First-principles data

Calculations on CrPt2Cd (space group P4/mmm) with HSE06 yield an atomic volume of 15.8 A^3/atom.
With PBEsol, we obtain for the Ru-Co-Cu-Al compound RuCo₂CuAl₄ (space group I4/mmm) (-1.5% biaxial strain in the (001) plane) an atomic volume of 12.0 A^3/atom.
With rVV10, we obtain for alpha-Bi2SeO5 (space group Aem2) an atomic volume of 16.4 A^3/atom. Experimentally, it has a volume of 15.91 Å³/atom (293 K, diffraction).
Calculations on the tantalum selenide TaSe₂ (space group R3m) (at 6 GPa) with BEEF-vdW yield an atomic volume of 20.6 A^3/atom. Measurements on TaSe2 (P63/mmc) at ambient pressure find a volume of 21.58 Å³/atom (diffraction).
With MEAM (force field), we obtain for the V-Ni compound VNi (space group P4/mmm) (-0.5% uniaxial strain along [001]) an atomic volume of 12.4 A^3/atom.
With MACE-MPA-0 (machine-learned potential), we obtain for the Co-Ni compound CoNi₇ (space group Fm3̄m) (-1.5% biaxial strain in the (001) plane) an atomic volume of 10.8 A^3/atom.
With PBEsol, we obtain for Fe3Al2 (space group Fdd2) an atomic volume of 12.1 A^3/atom.
With HSE06, we obtain for the V-Rh-In compound V₂Rh₂In (space group I4/mmm) an atomic volume of 14.6 A^3/atom.
With rVV10, we obtain for COSe (space group R3m) (+1.5% biaxial strain in the (10-10) plane) an atomic volume of 22.7 A^3/atom.
With PET-OMAD-S (machine-learned potential), we obtain for the indium gallium aluminum arsenide In₂GaAl₂As₅ (space group I4̄m2) an atomic volume of 24.9 A^3/atom.
Calculations on the aluminum gallium telluride AlGaTe₂ (space group Cm) (-3% biaxial strain in the (001) plane) with SevenNet-l3i5+D3(BJ) (machine-learned potential) yield an atomic volume of 29.7 A^3/atom.
Calculations on C₁₈H₈N₄O₂ (space group C2/m) (+2% uniaxial strain along [100]) with rVV10 yield an atomic volume of 9.6 A^3/atom. When unstrained C18H8N4O2 (C2/m) is measured, the volume is 10.04 Å³/atom (296 K, diffraction).
With r2SCAN, we obtain for ZrHf2TaSi4 (space group Pmmm) an atomic volume of 17.2 A^3/atom.
With HSE06, we obtain for RbScSSe (space group R3m) an atomic volume of 25.9 A^3/atom.
With OFR2, we obtain for the Mo-Ni compound MoNi₅ (space group P6̄2m) (at 5 GPa) an atomic volume of 10.9 A^3/atom.
With LDA, we obtain for In3GaN4 (space group P3m1) an atomic volume of 14.3 A^3/atom.
Calculations on the Ni-In-Bi compound Ni₃In₂Bi (space group P6/mmm) (+0.75% biaxial strain in the (0001) plane) with OFR2 yield an atomic volume of 17.6 A^3/atom.
Calculations on the Co-Pt-Ni compound Co₄PtNi (space group Pmm2) with r2SCAN yield an atomic volume of 11.6 A^3/atom.
Calculations on the Mn-Pd compound MnPd₅ (space group Amm2) with PET-OMat-S (machine-learned potential) yield an atomic volume of 15.2 A^3/atom.
With GAM, we obtain for AgHgCdSiS4 (space group I-4) an atomic volume of 25.9 A^3/atom.
With r²SCAN+D3(BJ), we obtain for Sc₃TeS₂ (space group P3̄m1) an atomic volume of 22.3 A^3/atom.
With r2SCAN, we obtain for KHfS2 (space group R-3m) (remark: doubtful: two programs disagree under PBEsol) an atomic volume of 21.9 A^3/atom.
With HSE06, we obtain for the copper nickel oxide CuNiO₂ (space group I4₁22) an atomic volume of 10.3 A^3/atom.
Calculations on the ruthenium zirconium vanadium nitride RuZrVN₂ (space group R3m) with PBEsol yield an atomic volume of 11.3 A^3/atom.
Calculations on the Sc-Rh-Sn-Al compound ScRhSnAl₄ (space group P4/mmm) with HSE06 yield an atomic volume of 17.8 A^3/atom.
Calculations on the potassium iron selenide K₂FeSe₂ (space group Ibam) with PET-OMat-S (machine-learned potential) yield an atomic volume of 29.9 A^3/atom.
With PET-OMat-S (machine-learned potential), we obtain for Y₃GeC (space group Pm3̄m) an atomic volume of 22.3 A^3/atom.
Calculations on the V-In-Sn compound V₆InSn (space group Pm3̄) with PBEsol yield an atomic volume of 14.7 A^3/atom.
Calculations on rhombohedral Ba₂BiTaO₆ with r2SCAN yield an atomic volume of 15.8 A^3/atom.
With PBEsol, we obtain for the Sr-Ca-Mg-Al compound SrCaMgAl₇ (space group P4̄m2) an atomic volume of 21.9 A^3/atom.
Calculations on Sc4RhCu2Sn (space group R-3m) with PET-OMat-S (machine-learned potential) yield an atomic volume of 18.6 A^3/atom.
With HSE06, we obtain for Zn4MnSe4Te (space group I-4) an atomic volume of 24.8 A^3/atom.